Simulation summary

LaScGe (I4/mmm); r2SCAN; density ρ: 5.45 g cm⁻³; decomposition energy (negative if stable): -39 meV atom⁻¹; total density of states (TDOS) at E_F: 0.51 per eV per atom
stannite Cu2CdSnSe4 (I-42m); r2SCAN+rVV10; E_form: -0.43 eV per atom
tetragonal MgTiVO4 (001) (P4122, #91); r2SCAN (remark: on (001), N next to V, H to Mg); r²SCAN barrier height ΔE‡ for dissociating adsorbed NH3: 1.15 eV; E_TS(NH3 dissociation, r²SCAN): -0.1 eV
rhombohedral Pt3Cu4 (R-3m, #166); r2SCAN; net magnetization: 0.00 μ_B/atom
monoclinic Ti5TaC6 (C2/m, #12); r2SCAN; bulk modulus K: 276 GPa
AgAlP2S6 (C2); r2SCAN; net magnetization: 0.00 μ_B/atom
tetragonal Co3Mn4O14 (P42/mnm, #136); r2SCAN+U+rVV10; maximum local magnetic moment: 2.47 μ_B; μ_0M: 0.06 T; magnitude of the spin polarization at the Fermi level: 61 %
BaNb3O6 (P63/mcm); r2SCAN; shear modulus of elasticity: 68 GPa; E-modulus: 172 GPa
orthorhombic CsTa3MoSi8N16 (Pmm2, #25); r2SCAN; bulk modulus K: 95 GPa
rhombohedral Ca3GeO (R-3m, #166); an optimally tuned hybrid with spin-orbit coupling; calculated bandgap energy: 1.20 eV; vs experiment: Ca3GeO (Imma): band gap = 0.8 eV (powder, diffuse reflectance)
rhombohedral YInTe2 (R-3m, #166); HSE06; calculated bandgap energy: 0.23 eV
tetragonal W3MoGe (P4/nmm, #129); r2SCAN; density ρ: 15.38 g cm⁻³; decomposition energy (negative if stable): 31 meV atom⁻¹; cohesive energy of the solid: 6.72 eV per atom; total density of states (TDOS) at E_F: 0.23 per eV per atom
trigonal TlNiCo2S6 (P-31m, #162); r2SCAN; net magnetization: 0.00 μ_B/atom
trigonal Sc6Hf7Ti3AsTe31 (0001) (P3m1, #156); the study of adsorption in HSE06 (starting from r2SCAN's structures); adsorption energy E_ads of COOH calculated with the HSE06 hybrid functional: -0.53 eV; adsorption energy E_ads of HCOO calculated with the HSE06 hybrid functional: -0.37 eV; adsorption energy of COOH relative to that of HCOO at the HSE06 level: -0.16 eV
orthorhombic BiZnF7 (Pmma, #51); r2SCAN+rVV10; E_form: -2.19 eV per atom
orthorhombic NiSe (Cmcm, #63); r2SCAN; density ρ: 7.04 g cm⁻³; decomposition energy (negative if stable): 98 meV atom⁻¹; cohesive energy of the solid: 3.84 eV per atom; total density of states (TDOS) at E_F: 0.50 per eV per atom; vs experiment: NiSe (phase not stated): density = 7.2 g/cm³ (300 K), cohesive energy = 728 kJ/mol (heats of formation)
orthorhombic Nb4AlC2 (Cmcm, #63); r2SCAN; shear modulus of elasticity: 114 GPa; E-modulus: 291 GPa
trigonal ZnCO3 (P3121, #152); r2SCAN; calculated smallest direct band-gap energy E_g,dir: 5.40 eV
monoclinic AgMo2(PO4)3 (C2/c, #15); r2SCAN+rVV10; E_form: -2.10 eV per atom
Y5ZrN6 (C2/m), neutral N vacancy, N-rich; r2SCAN; energy of formation: 4.30 eV
Zr3Sn2C2 (R-3m); r2SCAN; E_form: -0.74 eV per atom
orthorhombic YThCo10 (Cmmm, #65); r2SCAN; shear modulus of elasticity: 48 GPa; E-modulus: 130 GPa
trigonal K4NiPtC4 (P-3m1, #164); r2SCAN+rVV10; E_form: -0.03 eV per atom
orthorhombic Hf2NiPt5 (Amm2, #38); r2SCAN; E_form: -1.04 eV per atom
LiCd2AlTe4 (Pmn21); r2SCAN+rVV10; net magnetization: 0.00 μ_B/atom
Sc5Os4Ga (Cmmm), (021) surface; r2SCAN; E_surf: 1.83 J m-2
Li2Al2GeTe6 (I-42d); DD-RSH-CAM with spin-orbit coupling; calculated lowest direct band-to-band transition energy minus band gap in DD-RSH-CAM: 0.00 eV
orthorhombic CeGaO3 (Pnma, #62); r2SCAN; density ρ: 7.32 g cm⁻³; decomposition energy (negative if stable): 25 meV atom⁻¹; cohesive energy of the solid: 5.98 eV per atom; vs experiment: CeGaO3 (perovskite): density = 7.333 g/cm³ (from unit-cell volume)
tetragonal Hg2CdZnSe4 (I-42m, #121); the study of doping limits (r2SCAN, against HSE06's band edges); p-type Fermi-level pinning energy above the valence-band maximum: -0.03 eV; E_C − E_F at the n-type doping limit: -0.66 eV
Zr4NbSi4 (Pnma), (101) surface; r2SCAN; work function: 3.97 eV
monoclinic Ba2ZnGa (10-1) (P21/m, #11); r2SCAN (remark: on (10−1), N next to Ba, H to Ba and Ga); r²SCAN barrier height ΔE‡ for dissociating adsorbed NH3: 0.73 eV; energy barrier for dissociating gaseous NH3 on the surface (r²SCAN): 0.18 eV; E_FS(NH3 dissociation, adjacent fragments, r²SCAN): -1.49 eV; E_TS(NH3 dissociation, r²SCAN): 0.18 eV
rhombohedral Zr3C (R-3m, #166); r2SCAN; bulk modulus K: 115 GPa